Task: estimate the HSE06 result for CsNaZnS2 (space group C2/c) (uniaxial strain ε = +3% along [100]).
Answer: volume per atom 27 A^3/atom

Q: What does PBEsol give for W4Ru5Ag (space group C2/m)?
A: The E_form is 0.1 eV per atom.

Task: estimate the PBEsol result for Cd4S2SeTe (space group I-42m).
Answer: E_form -0.5 eV per atom

Task: estimate the PBEsol result for Au4CuZnGa2 (space group P4/mmm).
Answer: electronic DOS in a window of about ±0.2 eV centered on the Fermi energy 0.294 states/eV per atom

Q: What does PBEsol give for Au2InBi (space group P4/mmm) (uniaxial strain ε = -2.25% along [100]) (remark: doubtful)?
A: The mean magnitude of the group velocity on the Fermi surface is 9.950 10⁵ m/s.

Task: estimate the HSE06+BSE result for CaSiF6 (space group R-3) (uniaxial strain ε = -2% along [0001]).
Answer: optical transition energy (median) 13.37 eV

Task: estimate the HSE06 result for Sc2InTe (space group R-3m).
Answer: wavenumber of the lowest-lying optical phonon at the Brillouin zone centre (negative if imaginary) 102.0 cm^-1

Task: estimate the PET-MAD-S 1.6+D3(BJ) (machine-learned potential) result for C7H7ClO4 (space group P-1).
Answer: wavenumber of the lowest-lying optical phonon at the Brillouin zone centre (negative if imaginary) 39.03 cm^-1

Q: What does GAM give for C5H9Br4Hg2NO2 (space group P1) (in the C5H9Cl4Hg2NO2 lattice)?
A: The hole eff. mass (directional harmonic avg.) is 1.418 m0.

Q: What does MACE-MPA-0 (machine-learned potential) give for Mo2Sb3 (space group R-3c)?
A: The B_0 is 97 GPa.

Q: What does MS-PBEl give for Na3AlF6 (space group I4/mmm) (P = 20 GPa)?
A: The volume per atom is 11 A^3/atom.
Experiment gives Na3AlF6 (P21/c) at ambient pressure a volume of 11.79 Å³/atom (295 K, diffraction).

Task: estimate the PBEsol result for UCdO4 (space group R-3m) (remark: doubtful).
Answer: electron effective mass 3.70 m0

Task: estimate the LDA result for Ti2VPt (space group Ama2).
Answer: electronic DOS in a window of about ±0.2 eV centered on the Fermi energy 0.885 states/eV per atom

Task: estimate the HSE06 result for WNb3S7Te (space group Pm).
Answer: computed electronic band gap 0.0 eV

Q: What does r2SCAN give for Co4Sb4SeS3 (space group R3)?
A: The volume per atom is 17 A^3/atom.

Task: estimate the rVV10 result for HfMoPtS6 (space group Cm) (remark: without LO-TO splitting).
Answer: highest Γ-point phonon frequency 343 cm^-1

Q: What does MACE-MPA-0 (machine-learned potential) give for Ti8AgAuGa6 (space group I4/mmm)?
A: The volume per atom is 16 A^3/atom.

Q: What does PBEsol give for Ir4In3Sn3 (space group P2/m)?
A: The E_form is -0.2 eV per atom.

Q: What does rVV10 give for C2H6Mg (space group P21/c) (in the C2H6Zn lattice) (remark: doubtful)?
A: The hole eff. mass (directional harmonic avg.) is 1.903 m0.

Q: What does PET-OMAD-S (machine-learned potential) give for wolframite-type InVO4 (space group P2/c) (biaxial ε_∥ = +1.6%, (001) plane)?
A: The volume per atom is 11 A^3/atom.
Experiment gives unstrained InVO4 (Cmcm) a volume of 13.53 Å³/atom (diffraction).

Task: estimate the r2SCAN+rVV10 result for HfVSe2Te2 (space group P3m1) (P = 1.5 GPa).
Answer: net magnetization 0.2 μ_B/atom

Q: What does mBEEF give for FeNiF6 (space group R-3) (at 8 GPa)?
A: The net magnetization is 0.8 μ_B/atom.

Task: estimate the PET-OMAD-S (machine-learned potential) result for TeSe (space group F-43m).
Answer: relative energy E_rel (reference: P1 structure) 539.1 meV atom⁻¹

Q: What does AM05 give for TiNbSb (space group P4/nmm) (remark: doubtful: it includes the strain energy of another functional's geometry)?
A: The E_form is -0.4 eV per atom.